Simulation summary

Calculations on In3Al2P2As3 (Imm2) (+4.5% shear strain between [100] and [001]) with HSE06 (remark: without LO-TO splitting) yield a maximum zone-center phonon frequency (no LO-TO splitting) of 407 cm-1.
With r2SCAN, we obtain for MgCu2HfTe4 (No. 121) (remark: without LO-TO splitting) a maximum zone-center phonon frequency (no LO-TO splitting) of 245 cm-1.
With PBEsol, we obtain for ScNbCo4 (F-43m) (+2% biaxial strain in the (110) plane) (remark: without LO-TO splitting) a maximum zone-center phonon frequency (no LO-TO splitting) of 339 cm-1.
Calculations on TaW5 (No. 65) with EAM (force field) (remark: without LO-TO splitting) yield a maximum zone-center phonon frequency (no LO-TO splitting) of 226 cm-1.
Calculations on MgZn7S5Se3 (P3m1) with PBEsol (remark: without LO-TO splitting) yield a maximum zone-center phonon frequency (no LO-TO splitting) of 390 cm-1.
Calculations on IrN2 (P21/c) with r2SCAN (remark: without LO-TO splitting) yield a maximum zone-center phonon frequency (no LO-TO splitting) of 882 cm-1.
With LDA, we obtain for CdO (No. 225) (uniaxial strain ∥ [001]: -2.4%, transverse dimensions constant) (remark: without LO-TO splitting) a maximum zone-center phonon frequency (no LO-TO splitting) of 358 cm-1. Experiment gives unstrained CdO (rocksalt, Fm-3m) a highest zone-centre phonon of 262 cm⁻¹ (infrared measurements).
Calculations on ZrTaNb4N6 (No. 187) with PET-MAD-S 1.6 (machine-learned potential) (remark: without LO-TO splitting) yield a maximum zone-center phonon frequency (no LO-TO splitting) of 677 cm-1.
Calculations on W2Mo (Cmmm) with PBEsol (remark: without LO-TO splitting) yield a maximum zone-center phonon frequency (no LO-TO splitting) of 254 cm-1.
With GFN1-xTB (tight binding), we obtain for B4PAs2Sb (No. 160) (+1% (11-20) biaxial strain) (remark: without LO-TO splitting) a maximum zone-center phonon frequency (no LO-TO splitting) of 747 cm-1.
With SevenNet-l3i5 (machine-learned potential), we obtain for ScAl4P5 (No. 82) (fixed ScAl4As5 cell) (remark: without LO-TO splitting) a maximum zone-center phonon frequency (no LO-TO splitting) of 342 cm-1.
With PET-MAD-S 1.6 (machine-learned potential), we obtain for Hg4SSe2Te (P-4m2) (remark: without LO-TO splitting) a maximum zone-center phonon frequency (no LO-TO splitting) of 215 cm-1.